Computed values

| Crystal | Space group | Functional | Remark | Formation energy [eV/atom] | experiment |
|---|---|---|---|---|---|
| lead hafnium niobium oxide (Pb2HfNbO6) | P4/mmm, #123 | DFT-PBEsol | - | -2.35 | - |
| germanium disulfide | Pa-3, #205 | DFT-r2SCAN | doubtful: it includes the strain energy of another functional's geometry | 0.06 | GeS2 (P21/c): formation enthalpy = -125 kJ/mol (at 298 K, by fluorine bomb calorimetry) |
| GeSSe | P2, #3 | rev-vdW-DF2 | doubtful: it relaxed to a cell whose proportions differ from the given one's by over 8% | -0.27 | - |
| nickel hafnium silicide (Ni4HfSi3) | Cmm2, #35 | OFR2 | - | -0.39 | - |